DFT results

Calculations on rhombohedral AlZnAsSe (No. 160) with r²SCAN+rVV10 yield a heat of formation of -0.72 eV per atom.
With GW (G₀W₀@r²SCAN), we obtain for CaScO(BO3) (Pnma) a calculated energy gap of 7.44 eV.
With r²SCAN+U, we obtain for monoclinic V3GaO8 (No. 8) a bulk modulus of 149 GPa.
Calculations on monoclinic CdBi4Se7 (No. 11) (temperature: 900, bands: hse06, carriers: electrons, doping: 19) with phonons at Γ and the response to a field (r²SCAN+rVV10) yield a static dielectric constant used in AMSET of 78.2 and an effective polar optical phonon energy of 17 meV.
Calculations on cubic GaIn3P4 (No. 215) with r²SCAN yield a heat of formation of -0.39 eV per atom.
With r²SCAN, we obtain for tetragonal Zr2AsO2 (No. 139) an elastic shear modulus of 79 GPa and an E of 204 GPa.
With G0W0 with spin-orbit coupling, we obtain for tetragonal Sn2BeCaAs4 (No. 82) a calculated energy gap of 1.00 eV.
Calculations on tetragonal FeCa2LiN2 (No. 136) with r²SCAN yield a mean atomic volume of 15.7 A^3/atom.
With r²SCAN, we obtain for HoRh2Ge2 (I4/mmm) a heat of formation of -0.95 eV per atom.
Calculations on orthorhombic ZnCd4O5 (No. 36) (temperature: 300) with HSE06 yield a largest eigenvalue of the κ_l tensor at room temperature (HSE06 + BTE) of 11.19 W/mK, a HSE06-BTE average κ_lat at room temperature with no isotope scattering of 8.39 W/mK, a 4ph share of the total scattering rate of heat-carrying phonons at room temperature (HSE06 phonon BTE) of 13.3 %, a HSE06 BTE mean free path Λ_50 at 50% thermal conductivity accumulation at room temperature of 37.8 nm, a HSE06 lattice thermal conductivity in the a direction at room temperature from the phonon BTE of 5.52 W/mK and a BTE-calculated LTC along the b axis at room temperature using HSE06 of 7.77 W/mK.
Calculations on tetragonal strontium disulfide (SrS2) (No. 140) with Boltzmann equation in r²SCAN yield a wave-like tunneling fraction of the lattice thermal conductivity at room temperature from the Boltzmann transport equation with r2SCAN of 3.49 %, a κ_L,max/κ_L,min (r2SCAN, 300 K) of 1.12, a minimum over directions of the r2SCAN lattice thermal conductivity (LTC) at room temperature of 4.31 W/mK, a mean fractional phonon linewidth ⟨Γ/ω⟩ at room temperature from r²SCAN of 1.9 % and a κ_l,avg (300 K, phonon BTE, r2SCAN) of 4.65 W/mK.
With r²SCAN+U, we obtain for NiInW2O8 (P1) a density ρ of 8.11 g/cm3 and a decomposition energy (negative if stable) of 34 meV atom⁻¹.
With Boltzmann equation in r²SCAN+U, we obtain for monoclinic MoGd2O6 (No. 15) a coherence fraction κ_C/κ_L at room temperature (r2SCAN+U, BTE) of 20.00 % and a r2SCAN+U average phonon linewidth-to-frequency ratio at room temperature of 2.4 %.
With r²SCAN, we obtain for the (211) surface of Ti2ZnIn (P4/mmm) a γ_surf of 1.69 J/m2.
Calculations on orthorhombic AgPt3La4 (No. 25) (spin-orbit: if heavy) with Eliashberg theory (on r²SCAN's linear response, with PBEsol's spin-orbit correction) yield a clean-limit coherence length (r2SCAN, with any SOC correction) of 836 nm and a λ_ep⟨(ħω)²⟩ in r²SCAN, including any correction for spin–orbit coupling of 45 meV².
Calculations on cubic RhBiTe (No. 198) (temperature: 300) with HSE06 yield a largest eigenvalue of the κ_l tensor at room temperature (HSE06 + BTE) of 11.74 W/mK, a HSE06-BTE average κ_lat at room temperature with no isotope scattering of 11.90 W/mK, a 4ph share of the total scattering rate of heat-carrying phonons at room temperature (HSE06 phonon BTE) of 2.9 %, a HSE06 BTE mean free path Λ_50 at 50% thermal conductivity accumulation at room temperature of 133.5 nm, a HSE06 lattice thermal conductivity in the a direction at room temperature from the phonon BTE of 11.74 W/mK and a BTE-calculated LTC along the b axis at room temperature using HSE06 of 11.74 W/mK.
Calculations on hexagonal Ga4MgSr (No. 191) with r²SCAN yield a density ρ of 5.09 g/cm3, a decomposition energy (negative if stable) of 58 meV atom⁻¹, a cohesive energy E_c of 2.84 eV per atom and an electronic density of states at the Fermi level N(E_F) of 0.47 per eV per atom.
With r²SCAN+rVV10, we obtain for tetragonal Bi2MgCa (No. 129) a calculated energy gap of 0.00 eV.
When BiNbO4 (Pnna) is measured, the highest zone-centre phonon is 894 cm⁻¹ (powder, Raman scattering at room temperature). Calculations on orthorhombic bismuth orthoniobate (BiNbO4) (No. 52) with r²SCANh (remark: without LO-TO splitting) yield a maximum zone-center phonon frequency (no LO-TO splitting) of 902 cm⁻¹.
With r²SCAN, we obtain for the (12-34) facet of trigonal Ru6Zr5Mg (No. 164) a work function Φ of 3.55 eV.
With r²SCAN's bands fitted to HSE06's (with spin-orbit coupling), we obtain for hexagonal scandium oxysulphide (Sc2O2S) (No. 194) an E_g used (HSE06+SOC) of 3.16 eV.
With AMSET without the carriers' screening of phonons (r²SCAN's bands fitted to HSE06's, with spin-orbit coupling), we obtain for orthorhombic germanium(II) oxide (GeO) (No. 19) a fraction of hole scattering due to polar phonons in the pure crystal at 600 K of 84 %, a p-type power factor anisotropy at 600 K (AMSET, best-axis peak over worst-axis value at the same doping) of 3.3, a doping-optimised p-type AMSET power factor along the most favourable axis at 600 K of 7.7 μW/(cm K²), a p-type conductivity at p = 10¹⁹ cm⁻³ and 600 K (AMSET) of 13 S/cm and a μ_p from AMSET at 600 K and 10¹⁹ holes/cm³ of 8 cm² V⁻¹ s⁻¹.
Calculations on tetragonal Rh6Sr2P5 (No. 139) with r²SCAN yield a density ρ of 6.96 g/cm3, a decomposition energy (negative if stable) of 33 meV atom⁻¹, a cohesive energy E_c of 5.10 eV per atom and an electronic density of states at the Fermi level N(E_F) of 0.40 per eV per atom.
Calculations on cubic AlGa3Sb4 (No. 215) with DD-RSH-CAM with spin-orbit coupling yield a calculated DD-RSH-CAM E_g(min. direct) − E_g(fundamental) of 0.09 eV.
With r²SCAN, we obtain for tetragonal GdB2C2 (No. 127) a magnetic moment of 0.00 μB/atom.
With r²SCAN, we obtain for monoclinic Ti4ON (No. 10) a bulk modulus of 199 GPa.
As measured, Bi2Pu (phase not stated) has a formation enthalpy of -126 kJ/mol, or -0.4353 eV/atom (298 K). With r²SCAN+rVV10, we obtain for orthorhombic Bi2Pu (No. 63) a heat of formation of -0.56 eV per atom.
In experiments on TbKSe4 (P4/nbm), the band gap is 1.65 eV (UV-vis reflectance). With DD-r²SCANH, we obtain for tetragonal TbKSe4 (No. 125) (remark: 4f levels left out) a calculated energy gap of 1.58 eV.
With r²SCAN+rVV10, we obtain for NbS2Cl2 (C2/m) a magnetic moment of 0.00 μB/atom.
With r²SCAN, we obtain for monoclinic Sc7C5 (No. 12) a heat of formation of -0.55 eV per atom.
With r²SCAN, we obtain for the (30-31) facet of theta-tantalum mononitride (No. 187) a γ_surf of 3.22 J/m2.
Calculations on Nb5Ge4 (Pnma) with PBEsol yield a bulk modulus of 183 GPa.